Computed values

* iridium monosilicide (IrSi) [P213]: PBEsol G_H 93.75 GPa, E_Hill 252.4 GPa, elastic modulus C11 394.5 GPa, elastic modulus C12 212.8 GPa, elastic modulus C44 95.74 GPa, ν_H 0.346
* Al2GaBP4 [Pm], -2% biaxial strain in the (001) plane: GFN1-xTB (tight binding) strain energy E_s 6.273 meV/atom, half-trace of the in-plane stress tensor (compression negative) -2.683 GPa
* Ni6Pt [C2/m], spins alternating (010) planes: PBEsol computed bandgap 0.0 eV
* Sn2LaNaO6 [I-42m]: PBE computed bandgap 1.3 eV
* KCNS [Pbcm]: vdW-DF average electron effective mass 1.00 m_0
* TiSiC2 [P3m1], at 3 GPa: PBEsol (remark: doubtful) direction-averaged hole mass m_h (harmonic mean) 0.693 m_0
* wurtzite zinc monoselenide [P63mc]: SCAN computed bandgap 1.7 eV [experimental value: band gap = 2.8 eV (wurtzite)]
* Al4RhPt3 [R3]: PET-OMat-S (machine-learned potential) mean atomic volume 15 Å³/atom
* PbZnO2 [P4/nmm]: LDA direction-averaged hole mass m_h (harmonic mean) 0.806 m_0
* NaTl [Fd-3m], +1% biaxial strain in the (110) plane: PBE+D4 mean atomic volume 28 Å³/atom [experimental value: unstrained NaTl (Fd-3m): volume = 26.19 Å³/atom (diffraction)]
* Cd3ZnSn2SSe5 [P3m1]: RPBE average electron effective mass 0.25 m_0
* ReMoS4 [Cm]: rev-vdW-DF2 unit-cell edge length a 12.42 Å, b lattice parameter 3.137 Å, c 5.498 Å, D_calc 6.437 g/cm3, mean NN distance 2.395 Å, β (conventional cell) 98.62 deg
* InBP2 [R3m]: PET-OMat-S (machine-learned potential) G_H 44.82 GPa, E_Hill 113.4 GPa, elastic modulus C11 116.6 GPa, elastic modulus C12 36.95 GPa, elastic modulus C13 61.30 GPa, elastic modulus C33 218.8 GPa
* MoWO6 [P4mm]: SCAN (remark: doubtful) direction-averaged hole mass m_h (harmonic mean) 1.626 m_0
* Pd2CaAs2 [I4/mmm], -1.5% biaxial strain in the (001) plane: rSCAN computed bandgap 0.0 eV [experimental value: unstrained Pd2CaAs2 (I4/mmm): band gap = 0 eV (a metal, no gap)]
* InAlO3 [R-3c]: PBEsol average electron effective mass 0.28 m_0
* Cu3AsS4 [Pmn21]: PBE unit-cell edge length a 7.483 Å, b lattice parameter 6.496 Å, c 6.202 Å, D_calc 4.338 g/cm3, mean NN distance 2.292 Å, minimum first-shell coordination distance d_min of Cu 2.292 Å [experimental value: a = 7.426, b = 6.452, c = 6.163 Å (diffraction, on the paper's own axes), density = 4.43 g/cm³ (enargite)]
* cubic perovskite BaGeO3 [Pm-3m], started as Pm-3m: MACE-MPA-0 (machine-learned potential) mean atomic volume 13 Å³/atom
* NiCoFe2 [P-6m2]: SevenNet-0 (machine-learned potential) mean atomic volume 11 Å³/atom
* calcite-type scandium orthoborate [R-3c]: PBEsol unit-cell edge length a 4.765 Å, c 15.22 Å, D_calc 3.455 g/cm3, mean NN distance 1.531 Å [experimental value: a = 4.759, c = 15.321 Å (calcite type), density = 3.47 g/cm³ (calcite, X-ray)]
* PbPd4Si [Pmmn]: PBE D_calc 10.86 g/cm3, mean NN distance 2.483 Å, unit-cell edge length a 4.469 Å, b lattice parameter 5.668 Å, c 7.977 Å, ⟨d⟩ from the Pb site to its 11 NNs 3.043 Å
* Al8P7As [R3m]: PET-OMAD-S (machine-learned potential) G_H 42.11 GPa, E_Hill 107.7 GPa, elastic modulus C11 145.3 GPa, elastic modulus C12 53.28 GPa, elastic modulus C13 44.15 GPa, elastic modulus C33 154.5 GPa
* δ-SnAu: PET-OMat-S (machine-learned potential) heat of formation -0.2 eV atom⁻¹ [experimental value: formation enthalpy = -30.1 kJ/mol (NiAs type, 298 K)]
* GaBP2 [R3m], -4.5% biaxial strain in the (0001) plane: PBEsol+D3 wavenumber of the lowest-lying optical phonon at the Brillouin zone centre (negative if imaginary) 107.0 1/cm